Simulation summary

crystal & symmetry & system & theory & remark & result & observed \\
\hline
MgBeSe2 & Cm & - & HSE06 & - & calculated min. direct gap 3.878 eV; harmonic average of the effective mass of holes over crystal directions 0.488 m_0 & - \\
InTe & R-3m & - & HSEsol & - & calculated min. direct gap 0.871 eV; harmonic average of the effective mass of holes over crystal directions 0.194 m_0 & InTe (I4/mcm): band gap 0.22 eV (polycrystal, optical absorption); InTe (tetragonal, I4/mcm): hole mass 0.26 m_e \\
Pb4Cd2S3Se3 & C2/m & - & HISS+SOC & - & calculated min. direct gap 1.111 eV; harmonic average of the effective mass of holes over crystal directions 0.249 m_0 & - \\
Cs2AgBiCl6 & I4/m & (100) surface, 3.8 Å film & HSE06 & - & calculated min. direct gap 0.640 eV & - \\
RbGaP & C2/m & - & N12-SX & - & calculated min. direct gap 1.495 eV & - \\
SiGe & Pnnm & - & HSE06 & - & calculated min. direct gap 1.287 eV & - \\
LiSrAs & Pnma & (010) slab, film thickness 9.0 Å & GGA-PBEsol & - & calculated min. direct gap 1.018 eV & - \\
HgZnTe2 & I-42d & (110) slab, film thickness 13.4 Å & HSE12s & - & calculated min. direct gap 1.671 eV & - \\
SnS & P4/nmm & (001) slab, film thickness 11.8 Å & HISS & - & calculated min. direct gap 1.722 eV & bulk SnS (orthorhombic puckered-layer (Pmcn), Pnma): smallest direct gap 1.28 eV (300 K, polarized reflection/transmission) \\
SC16 GaAs & Pa-3 & (001) slab, film thickness 3.5 Å & LDA & - & calculated min. direct gap 1.817 eV & bulk GaAs (zincblende, F-43m): band gap 1.43 eV \\
YAlCO & P6_3mc & (11-20) slab, film thickness 6.9 Å & HSE06 & - & calculated min. direct gap 2.303 eV & - \\
PdGeSe4 & P2/m & sheet, 1 layer & HSE06+D3(BJ) & - & calculated min. direct gap 1.221 eV & - \\
InAl4As4Sb & R3m & - & HISS & - & calculated min. direct gap 1.688 eV; harmonic average of the effective mass of holes over crystal directions 0.272 m_0 & - \\
LaAl3O6 & C2/c & (001) surface, 10.9 Å film & LDA & - & calculated min. direct gap 3.633 eV & - \\
ScHfTaO6 & P4_2nm & - & r2SCAN+D3(BJ)-ATM & - & calculated min. direct gap 4.041 eV & - \\
CuIn2AsS2 & I-4m2 & (100) surface, 4.1 Å film & GGA-PBEsol & - & calculated min. direct gap 0.833 eV & - \\
KRhTe2 & R3m & - & HSE06 & - & calculated min. direct gap 1.363 eV; harmonic average of the effective mass of holes over crystal directions 0.540 m_0 & - \\
BaCaZnP2 & Cmc2_1 & (100) slab, film thickness 6.3 Å & optB88-vdW & - & calculated min. direct gap 0.642 eV & - \\
In3AlN3P & Cm & - & LAK & - & calculated min. direct gap 0.876 eV & - \\
BaPtTeO6 & P312 & (11-20) surface, 10.5 Å film & HSE06 & doubtful: the cells may differ in a second way, such as a distortion that only some of them made, so their differences needn't come from the stated change & calculated min. direct gap 2.497 eV & - \\
Ga2Al2NP3 & P3m1 & (11-20) surface, 3.7 Å film & r²SCAN & - & calculated min. direct gap 2.771 eV & - \\
K2CuCoH6 & - & (11-20) film, about 11 Å thick, orientation given in the ordered crystal's axes, with chlorine in place of the outermost hydrogen & GGA-PBEsol & - & calculated min. direct gap 0.465 eV & - \\
Ac2S2Te & P-3m1 & (11-20) slab, film thickness 9.7 Å & r2SCAN+D4 & - & calculated min. direct gap 2.403 eV & - \\
BiF3 & Pnma & (100) slab, film thickness 13.0 Å & HSE06 & - & calculated min. direct gap 5.917 eV & - \\
Mg2Cd3S3Se2 & Imm2 & (100) slab, film thickness 6.2 Å & AM05 & - & calculated min. direct gap 1.826 eV & - \\
AgZn2GaS4 & I-42m & (100) slab, film thickness 13.7 Å & HSE06 & - & calculated min. direct gap 2.423 eV & - \\
CsMo3S3 & P63/m & (0001) surface, 4.4 Å film & LDA & - & calculated min. direct gap 0.216 eV & - \\
In2ZrTe3 & C2/m & (010) surface, 12.8 Å film & vdW-DF3-opt2 & - & calculated min. direct gap 0.397 eV & - \\
KNa2P & Pmmn & (100) slab, film thickness 4.9 Å & HSE06 & - & calculated min. direct gap 0.861 eV & - \\
TiS & I4_1md & (100) slab, film thickness 11.2 Å & HSE06 & - & calculated min. direct gap 0.353 eV & - \\
Cs5CuBi2 & R-3m & - & r2SCAN+rVV10 & - & calculated min. direct gap 1.370 eV & - \\
GaAl3BAs5 & Imm2 & (010) slab, film thickness 7.7 Å & HSEsol & - & calculated min. direct gap 1.456 eV & - \\